Calculated properties

When Ge2Sc2SeTe4 (No. 8) is calculated with MACE-MPA-0 (machine-learned potential), the formation energy is -0.73 eV/atom.

When rhombohedral antimony(III) iodide (No. 148) is calculated with PBE+D3, the formation energy is -0.66 eV/atom. When it is measured, the formation enthalpy is -100 kJ/mol (at 298 K).

When ordered Sn0.25Ge0.125Si0.625 (No. 25) is calculated with GGA-PBE (remark: doubtful: it includes the strain energy of another functional's geometry), the formation energy is 0.11 eV/atom.

When SnMgO2 (P4/nmm) is calculated with GGA-PBE, the formation energy is -1.71 eV/atom.

When AgAsBr4 (No. 12) is calculated with MACE-MPA-0+D3(BJ) (machine-learned potential), the formation energy is -0.64 eV/atom.

We ran MACE-MPA-0+D3(BJ) (machine-learned potential) on TiYAl2O6 (No. 44) and found that its formation energy is -3.25 eV/atom.

When TaVN2 (No. 123) is calculated with GGA-PBEsol, the formation energy is -1.15 eV/atom.

When K2MgTiO4 (No. 25) is calculated with vdW-DF-C09 (remark: doubtful: it includes the strain energy of another functional's geometry), the formation energy is -2.59 eV/atom.

When GeSb2S2Te2 (No. 160) is calculated with rev-vdW-DF2, the formation energy is -0.05 eV/atom.

When KAgWCl6 (No. 216) is calculated with SevenNet-0 (machine-learned potential), the formation energy is -1.06 eV/atom.

We ran r²SCAN on NaTiO3 (P4mm) (remark: doubtful: it includes the strain energy of another functional's geometry) and found that its formation energy is -2.39 eV/atom.

We ran GGA-PBEsol on VPt7Si5Ge3 (No. 6) and found that its formation energy is -0.59 eV/atom.

When Pb2GeSiO8 (P-4m2) is calculated with revPBE+D3(BJ) (remark: doubtful: it includes the strain energy of another functional's geometry), the formation energy is -1.00 eV/atom.

When BaPbPI (No. 25) is calculated with GGA-PBE, the formation energy is -0.71 eV/atom.

We ran PET-OMat-S (machine-learned potential) on niobium(V) chloride (No. 14) (remark: doubtful: it includes the strain energy of another functional's geometry) and found that its formation energy is -1.43 eV/atom. Experimentally, NbCl5 (C2/m) has a formation enthalpy of -1.378 eV per atom (at 298 K).

We ran PET-MAD-S 1.6 (machine-learned potential) on In6GaSb2As5 (No. 160) and found that its formation energy is -0.31 eV/atom.

We ran GGA-PBEsol on Sn2AuIn (No. 225) (remark: doubtful: it includes the strain energy of another functional's geometry) and found that its formation energy is 0.04 eV/atom.

We ran r²SCAN on Sc3BAl2N6 (No. 38) and found that its formation energy is -1.31 eV/atom.

When TiSnNbSe6 (No. 8) is calculated with LDA (remark: doubtful: it includes the strain energy of another functional's geometry), the formation energy is -0.78 eV/atom.

We ran r²SCAN on ordered MgSe0.4Te0.6 (No. 8) and found that its formation energy is -1.21 eV/atom.

We ran r²SCAN on ordered RbTa0.5Nb0.5O3 (No. 123) and found that its formation energy is -2.75 eV/atom.

We ran GGA-PBE on magnesium zirconium trioxide (No. 62) (remark: doubtful: it includes the strain energy of another functional's geometry) and found that its formation energy is -3.05 eV/atom.

When TiSnTe4 (No. 156) is calculated with PET-OMAD-S (machine-learned potential) (remark: doubtful: it includes the strain energy of another functional's geometry), the formation energy is -0.36 eV/atom.

We ran GGA-PBE on ZrV2IrSi4 (Pm) (remark: doubtful: it includes the strain energy of another functional's geometry) and found that its formation energy is -0.44 eV/atom.